* CaLa(PO4)F2 (Cc): HSE06 calculated smallest valence-to-conduction band separation at the same k-point 7.43 eV
* huttonite (ThSiO4): HSE06 calculated E_gap 6.91 eV
* MgTi2O5 (Cc): a learned potential, harmonic, on a structure that the potential relaxed and DFT didn't MLIP-predicted lowest ω_opt(Γ) (< 0 if imaginary) 126 cm-1, maximum phonon frequency at Γ from a machine-learned interatomic potential (no NAC) 807 cm-1, lowest vibrational wavenumber among modes that double the unit cell (machine-learned force field, negative when imaginary) 85 cm-1, largest imaginary phonon frequency from a machine-learning potential (given as negative, 0 if none) 0 cm-1, maximum phonon frequency (machine-learning potential) 948 cm-1, MLIP-predicted mean phonon wavenumber 409 cm-1 [lab value: MgTi2O5 (Cmcm): highest zone-centre phonon = 784 cm⁻¹ (at room temperature, by Raman spectroscopy, on a powder)]
* ScTi2B6 (P6/mmm), spin-orbit: if heavy: r2SCAN lowest principal value of ρe-ph at 300 K from r2SCAN with any correction for spin-orbit interaction 6.29 uOhm cm, ratio of worst-direction to best-direction resistivity in r2SCAN, after any SOC correction 1.27, d ln ρe-ph/dT at T = 300 K (r2SCAN, SOC-corrected where applicable) 0.546 % per K, Drude momentum relaxation time of electrons at 300 K in r2SCAN, with any spin-orbit coupling correction included 28.7 fs, plasma energy ħω_p calculated with r2SCAN, including any SOC shift 5.02 eV, ρ(300 K) for 8 nm × 8 nm wire (r2SCAN, SOC-corrected where applicable) 19.6 uOhm cm
* (100)-oriented La4Ge3 surface (I-43d): r2SCAN electron work function 1.99 eV
* ScTiAu4 (P4/mmm): r2SCAN enthalpy of formation -0.68 eV per atom
* AlMoO3 (R3c), temperature: 300, grain: 20, mass of: Al, mass: 96.0: Boltzmann equation in PET-OMat, on a structure that the potential relaxed and DFT didn't, with Al's mass set to 96 average lattice thermal conductivity at 300 K for a grain size of 20 nm (BTE, machine-learning potential, atomic mass of one element changed) 4.12 W/m·K
* Zn4SbPI2 (I-42m), temperature: 900, bands: hse06, carriers: electrons, doping: 19: AMSET without the carriers' screening of phonons (r²SCAN's bands fitted to HSE06's, with spin-orbit coupling) AMSET electron drift mobility at T = 900 K 22 cm2/V·s, second-best-axis μn at 900 K computed with AMSET 19 cm2/V·s, relative contribution of polar optical phonons to electron scattering in the pure crystal at 900 K 97 %, intrinsic electron–polar-phonon scattering rate at 900 K 201.8 per ps, electron mobility at n = 10¹⁹ cm⁻³ and 900 K (AMSET) 20 cm2/V·s, n-type electrical conductivity from AMSET at a carrier density of 10¹⁹ cm⁻³ and T = 900 K 32 S/cm
* wurtzite-derived Mg2SbN3: HSE06 calculated E_gap 2.70 eV
* KVO3 (C2/c), temperature: 300: Boltzmann equation in r²SCAN+rVV10 r2SCAN Boltzmann-equation mean phonon linewidth relative to frequency at 300 K 22.35 %
* LuMgNi2 (Fm-3m): r2SCAN magnetic moment per atom 0.00 μ_B/atom
* Sc2O2S (P6_3/mmc): HSE06 calculated smallest valence-to-conduction band separation at the same k-point 3.78 eV